rVV10 run on SnPbCl₂I₂ in P-1 (remark: doubtful: it relaxed to a cell whose proportions differ from the given one's by over 8%) finished: CBM effective mass = 0.40 mₑ
BEEF-vdW run on KTaO₃ in R-3 finished: V/N = 15.9 Å³ per atom; vs measured: KTaO3 (Pm-3m): volume = 12.69 Å³/atom (298 K, diffraction)
PET-OMAD-S (machine-learned potential) run on K2Sb2STe2Se in P1 finished: incompressibility = 13 GPa
mBEEF run on hcp Co in P6₃/mmc, -2% strain applied along the [1-100] axis (remark: doubtful: this method may have relaxed the cell to another structure than the given one) finished: V/N = 11.4 Å³ per atom; vs measured: unstrained Co (P63/mmc): volume = 11.07 Å³/atom (diffraction)
r²SCAN run on Fe2Co2Ni3Pt in Fmmm finished: DOS near EF (about ±0.4 eV) = 0.576 states/eV per atom, spin polarisation in the vicinity of the Fermi level = -51.47 %, G_VRH = 94.44 GPa, E_VRH = 246.3 GPa, max. Γ phonon freq. (computed cell) = 297.5 1/cm, highest spin moment of any atom = 3.129 μB
HSE06+D3(BJ) run on La2SeF2Cl2 in R-3m finished: CBM effective mass = 0.57 mₑ
GGA-PBEsol run on In₂SnBr₂I₂ in C2/m finished: a-axis lattice constant = 15.48 angstrom, cell length b = 4.330 angstrom, unit-cell edge length c = 8.111 angstrom, mass density = 5.047 g cm⁻³, mean nearest-neighbor separation = 3.099 angstrom, angle β between the conventional lattice vectors a and c = 112.7 deg
r²SCAN run on Ba₃SiS₄O in R3m, same cell size and shape as Ba₃GeS₄O (remark: without LO-TO splitting) finished: highest Γ-point phonon frequency = 882 1/cm